Calculated properties

Crystal	Space group	System	Functional	Result	measured
monoclinic BiMnO₃	C2/c	-	DFT-LDA	volume 11.3 Å³ per atom	-
Pd2HfGa	Fm-3m	-	SCAN	magnetic moment 0.00 μB per atom	-
AgAuTe₄	P2/c	-	B3LYP	volume 33.3 Å³ per atom	volume = 27.76 Å³/atom (diffraction)
TlAsS₂	P2₁/c	structure from r2SCAN with the rVV10 vdW correction	G0W0@r2SCAN	calculated least direct gap 2.69 eV	band gap = 1.8 eV (lorandite)
Ba₄Cu₃Ge₂₀	Pm3̄n	-	optB86b-vdW	formation energy -0.32 eV per atom	-
La4Ni3O10	Cmce	-	AM05	spin moment of Ni 0.00 μB	-
NaBrO₃	P2₁3	-	revTPSS	volume 15.6 Å³ per atom	volume = 15.09 Å³/atom (diffraction)
Au	Fm-3m	-	revTPSS	lattice constant a 4.082 Å	a = 4.079 Å (fcc, 298 K, X-ray diffraction)